Simulation summary

We ran DFT-PBEsol on the (100) surface of Ti5PtZn2 (I4/mmm) (5.7 Å film) and found that its theoretical band gap is 0.00 eV.
We ran DFT (LDA) on orthorhombic Pd2B (Pnnm) and found that its theoretical band gap is 0.00 eV.
When orthorhombic Co3Al2B2(100) (Cmmm) (4.4 Å film) is calculated with DFT (r2SCAN), the theoretical band gap is 0.00 eV.
We ran BEEF-vdW on orthorhombic CaAg2GeS4(100) (I222) (13.5 Å film) and found that its theoretical band gap is 1.16 eV.
When the (010) surface of Nb2Ni2GeSi (Pmc21) (14.2 Å film) is calculated with HSE12, the theoretical band gap is 0.00 eV.
When cubic ordered CdTe0.75Se0.25 (P-43m) is calculated with HSE06@PBE, the theoretical band gap is 1.24 eV.
When weberite-type calcium pyroantimonate is calculated with DFT (r2SCAN), the theoretical band gap is 2.63 eV. When Ca2Sb2O7 (Imma) is measured, the band gap is 3.9 eV (weberite).
When the (10-10) surface of MgCu2 (P63/mmc) (8.5 Å film) is calculated with HISS, the theoretical band gap is 0.00 eV. In the lab, bulk MgCu2 (Fd-3m) shows a band gap of 0 eV (a metal, no gap).